* Cu2CdSnTe2S2 (space group Fmm2): HSE06 + spin-orbit coupling intrinsic c-axis thermopower at 300 K -680 μV K⁻¹, intrinsic c-axis thermopower at 600 K -367 μV K⁻¹, intrinsic c-axis thermopower at 900 K -268 μV K⁻¹
* Na14Mg2Te9 (space group P-3), interstitial Mg, in the growth that favours it most: r²SCAN+rVV10 with HSE06 band edges ΔE_f(q = +2) with the Fermi energy at the VBM -3.28 eV
* FrPoF6 (space group R-3m): r2SCAN meta-GGA in-plane (ab) hole effective mass 21 m_0, m_h* (∥ c) 21 m_0
* ZnNi14Nb (space group P4/mmm): r²SCAN + spin-orbit coupling anisotropy constant K 0.43 MJ/m³, magneto-crystalline anisotropy energy E_MCA 0.040 meV per magnetic atom, anisotropy field 2.3 T, κ (magnetic hardness) 1.59, theoretical limit of the magnetic energy product (BH)_max 43 kJ/m³
* In4Sr9 (space group I4/m): r2SCAN meta-GGA Drude plasma energy ħΩ_p 0.97 eV, rms Fermi velocity ⟨v_F²⟩^(1/2) 1.44 ×10⁵ m/s, bulk resistivity × electron mean free path 84.9 ×10⁻¹⁶ Ω m², minimum plasma frequency 0.83 eV, ω_p,max 1.19 eV, resistivity–mean free path product along the best axis 57.7 ×10⁻¹⁶ Ω m²
* Ca4RuIr2 (space group C2/m): r2SCAN meta-GGA electric field gradient V_zz at Ir 11.1 ×10²¹ V/m², Ir quadrupolar asymmetry parameter η_Q 0.06
* MgAg2GeSe4 (space group I-4): GW (G₀W₀@r²SCAN) calculated smallest direct band-gap energy E_g,dir 1.89 eV, calculated E_g (with SOC) 1.85 eV, calculated spin-orbit-corrected direct band-gap energy 1.85 eV
* SnGa5La3O14 (space group P321), substitutional Al on the Sn site, at the allowed chemical potentials that minimize its formation energy: r²SCAN with HSE06 band edges (remark: further charges may be stable; By its imaginary polar vibration the perfect crystal would distort at 0 K, and these numbers are for the undistorted form) defect formation energy E^f for a mid-gap Fermi level 0.68 eV
* IrCrV14 (space group Cmmm): r²SCAN + spin-orbit coupling orbital magnetic moment of chromium with spins along c 0.005 μ_B, orbital magnetic moment of iridium with spins along c 0.019 μ_B, Cr orbital moment for magnetization along the b axis 0.002 μ_B, Ir orbital moment for magnetization along the b axis 0.018 μ_B
* Ga2BaGe2O8 (space group P2_1/c), substitutional Mg on the Ga site, Wyckoff position 4e (0.43, 0.08, 0.73), at the chemical potential limit most favorable to the defect: r²SCAN with HSE06 band edges (remark: further charges may be stable) defect formation energy E^f for a mid-gap Fermi level 1.34 eV
* manganese phosphorus trisulfide (space group C2/m): r2SCAN meta-GGA Néel transition temperature 108 K, magnetic transition temperature from mean-field theory (MFT) 197 K, Weiss temperature θ_W -236 K, spin wave (SW) bandwidth W_SW 20 meV, maximum magnon velocity 11 km s⁻¹, minimum spin-wave velocity 1.0 km s⁻¹; vs experiment: Néel temperature 78 K, Curie-Weiss temperature -217 K, highest magnon energy 11.55 meV (at 1.8 K, by inelastic neutron scattering, on a single crystal)
* Ta9VO25 (space group I-4), Si on V's site: DD-RSH-CAM (remark: further charges may be stable) ε(0/+1) − E_v 1.44 eV, E_c − ε(0/+1) 3.84 eV
* La3Co2Zn4 (space group C2/m): r²SCAN + spin-orbit coupling m_orb(Co) for M ∥ [−0.27 0 1] 0.087 μ_B, μ_orb of Co (spins ∥ [403]) 0.086 μ_B
* sinoite (disilicon dinitride oxide), complex formed by substitutional C on the N site and an O-on-N antisite: r2SCAN meta-GGA (remark: C_N–O_N(0) is lower with its parts further apart; C_N–O_N(-1) is lower with its parts further apart) metastable ε(-1/0) − E_v 4.88 eV
* Cu2MgSiS4 (space group Pmn21), on the r2SCAN structure: G₀W₀@HSE06 calculated smallest direct band-gap energy E_g,dir 3.57 eV; vs experiment: band gap 3.2 eV (powder, UV/Vis/NIR diffuse reflectance)
* Ga7In5 (space group P1): r2SCAN meta-GGA E_hull 64 meV per atom
* A15 trimolybdenum silicide (space group Pm-3n): r2SCAN meta-GGA energy of the lowest-lying plasmon 22.02 eV
* YPtCuGe2 (space group I-4m2): r2SCAN meta-GGA electric field gradient V_zz at Pt -3.66 ×10²¹ V/m², Pt quadrupolar asymmetry parameter η_Q 0.00
* Nb2Sr4O9 (space group P6_3/m), substitutional Cl on the O site, on the 12i (0.08, 0.35, 0.6) site: r²SCAN with HSE06 band edges E_c − ε(0/+1) 1.35 eV, E_c − ε(-1/0) 0.97 eV
* Cu2CeLaO2S2 (space group P4mm): r2SCAN meta-GGA cohesion energy 5.65 eV atom⁻¹, crystal density 6.25 g/cm³
* MnPd2Ag (space group P4/mmm): r²SCAN + spin-orbit coupling orbital magnetic moment of manganese with spins along c 0.010 μ_B, manganese orbital moment m_orb for S ∥ a 0.011 μ_B
* Cd2GeSiAs4 (space group I-4), missing As atom: HSE06 hybrid DFT (remark: further charges may be stable) ε(-1/+1) − E_v 0.36 eV, E_c − ε(-1/+1) 0.65 eV
* barite (barium sulfate), at a temperature of 300 K: r2SCAN meta-GGA lattice thermal conductivity along the a axis within a single 100 nm grain 1.1 W/m·K, lattice thermal conductivity along the b axis within a single 100 nm grain 0.98 W/m·K, single-grain lattice thermal conductivity κ_l (c axis, 100 nm grain) 0.88 W/m·K
* Mn2Os(CN)6 (space group P-31m): r2SCAN meta-GGA electric field gradient V_zz at Mn 0.139 ×10²¹ V/m², absolute value of eQV_zz/h at the manganese nucleus 1.11 MHz, position of the highest-frequency peak in the manganese NQR spectrum 0.332 MHz, electric field gradient V_zz at Os -9.23 ×10²¹ V/m², Os quadrupolar asymmetry parameter η_Q 0.00
* Zn4AuNi (space group C2/m): r2SCAN meta-GGA electric field gradient V_zz at Au 12.0 ×10²¹ V/m², Au quadrupolar asymmetry parameter η_Q 0.95, absolute value of eQV_zz/h at the gold nucleus 159 MHz, position of the highest-frequency peak in the gold NQR spectrum 90.8 MHz
* In5PtPdCa (space group Imm2): r2SCAN meta-GGA Pd quadrupolar asymmetry parameter η_Q 0.26
* AlFeMn2C (space group P4/mmm): r²SCAN + spin-orbit coupling anisotropy constant K 0.16 MJ/m³, magneto-crystalline anisotropy energy E_MCA 0.019 meV per magnetic atom
* Bi4GeTe7 (space group P-3m1), free carriers (electrons): r²SCAN + spin-orbit coupling (remark: The undoped crystal's own electrons and holes change the coefficient by 10 μV/K or more up to 10¹⁹ per cm³ at 300 K, up to 10¹⁹ at 600 K and up to 10²⁰ at 900 K, and the second set's often at heavier doping and lower temperature too. Those values, of which some even have their sign reversed, hang on the gap, and on giving electrons and holes the same relaxation time. r2SCAN can close a real gap. HSE06 gives these bands a gap of 0.01 eV) peak relaxation-time-normalized power factor at 300 K 3.6 ×10¹⁰ W/(m K² s)
* IrScSrO6 (space group P312): HSE06 hybrid DFT calculated energy gap 0.95 eV
* MgGe4V8O16F8 (space group P1): r²SCAN+U shifted to the HSE06 gap linear absorption coefficient (direct transitions, 589 nm) 17 per μm
* Bi6GeSe10 (space group R-3m): r²SCAN+rVV10 (remark: has imaginary modes; without LO-TO splitting) highest phonon wavenumber at q = 0 (without LO–TO splitting) 185 cm-1
* ZrO2 (space group P42/nmc), Mn on Zr's site, in the growth that favours it most: r²SCAN with HSE06 band edges defect formation energy E^f for a mid-gap Fermi level 1.16 eV